First-principles data

crystal & symmetry & case & measured & theory & remark & calculated electronic band gap [eV] \\
\hline
YHfSb & P4/nmm & - & - & PBEsol & - & 0.00 \\
Li$_5$PSe & P4/mmm & - & - & HSE06 & - & 2.00 \\
IrNbPb$_{2}$O$_{6}$ & #123 & P4/mmm order with 67% unlike pairs & - & HSE06 & - & 1.33 \\
HfZr$_2$TiTe$_8$ (hafnium zirconium titanium telluride) & P2/m & pressure: 2 GPa & - & r2SCAN+D3(BJ) & - & 0.00 \\
CoPt$_3$Ni$_{12}$ intermetallic & P4/mmm & - & - & r2SCAN & - & 0.00 \\
Sr$_6$IrO (strontium iridium oxide) & P$\bar{3}$1m & at the lattice parameters of Ba$_6$IrO & - & HSE06 & - & 0.00 \\
CdAg$_2$GeSe$_3$Te & Cm & uniaxially strained by +0.5% along [100] & - & HSE06 & - & 0.74 \\
MnFe2PdPt2 & P4mm & on the lattice of MnFe2PdNi2 & - & HSEsol & - & 0.00 \\
C$_{14}$H$_{14}$N$_4$Se$_4$ & P$\bar{1}$ & - & - & HSE06+D3(BJ) & - & 0.43 \\
Ni$_5$AgCu$_4$Sn$_2$ intermetallic & Cm & - & - & SOGGA & - & 0.00 \\
cooperite (platinum(II) sulfide) & - & +1.5% equibiaxial strain in (001), other strain components zero & unstrained PtS (P42/mmc): optical gap 0.8 eV (300 K, direct) & GW (G0W0 from PBE) & - & 1.11 \\
B$_2$PN & Amm2 & - & - & B3PW91 & - & 1.40 \\
Pd$_3$In$_2$ intermetallic & P$\bar{3}$m1 & - & - & LDA (VWN) & - & 0.00 \\
PbNb$_6$S$_{16}$ (lead niobium sulfide) & Amm2 & pressure: 1 GPa & - & HSE06 & - & 0.00 \\
In$_3$Ga$_2$N$_5$ (indium gallium nitride) & C2/m & - & - & SCAN+rVV10 & - & 0.79 \\
ZrHf$_3$S$_2$Se$_6$ & P3m1 & at the lattice parameters of Hf$_3$TiS$_2$Se$_6$ & - & LDA & doubtful: the gap is so narrow that the bands may be crossed or inverted & 0.09 \\
Ag$_2$Cd$_2$InGa intermetallic & Pm & +3.6% (001) biaxial strain & - & r2SCAN+D3(BJ)-ATM & - & 0.00 \\
HfTiVTa2C5 & Pm & +0.8% biaxial strain in the (001) plane & - & HSE06 & - & 0.00 \\
ZnSnP$_{14}$ (zinc tin phosphide) & Pnma & - & band gap 1.6 eV & HSE06 & - & 1.90 \\
NiGeO2 & P1 & at 2 GPa & - & SOGGA11-X & doubtful & 2.53 \\
VB$_3$ (vanadium boride) & R$\bar{3}$m & uniaxially strained by +1.6% along [1$\bar{1}$00] & - & r2SCAN & - & 0.00 \\
CrPSe$_3$ & C2/m & - & - & LDA & - & 0.00 \\
Zn$_4$PbS$_4$Te & Imm2 & - & - & HSE06 & - & 1.25 \\
naphthalene (C$_{10}$H$_8$) & - & - & optical gap 3.9 eV (lowest singlet exciton) & HSE06+D3(BJ) & - & 3.94 \\
CdMg2ZnS4 & P3m1 & P3m1 order with 40% unlike pairs & - & SCAN+rVV10 & - & 2.41 \\
potassium trisulfide & Cmc2$_1$ & uniaxially strained by +1.6% along [100] & - & r2SCAN & - & 1.55 \\
Sc$_4$P$_3$S & Cmmm & +0.8% (100) biaxial strain & - & HSE06 & - & 0.00 \\
TiZnCd2 & P4/mmm & on the lattice of TiZnIn2 & - & WC & - & 0.00 \\
TlCuSe (thallium copper selenide) & P4/nmm & - & TlCuSe (P4/nmm): band gap 0.56 eV (polycrystal, doped, Arrhenius fit of Hall carrier density) & TPSS & - & 0.00 \\
Ag$_3$AsSe$_3$ & R3c & -0.75% (0001) biaxial strain & - & HSE06@PBE & - & 1.33 \\
CaGa2Sb & P4/mmm & - & - & HSE06 & - & 0.00 \\
CaSnN2 & P4/nmm & on the lattice of CaZrN2 & unstrained CaSnN2 (R-3m): band gap 2.3 eV (UV-vis diffuse reflectance) & HSE06 & - & 1.63 \\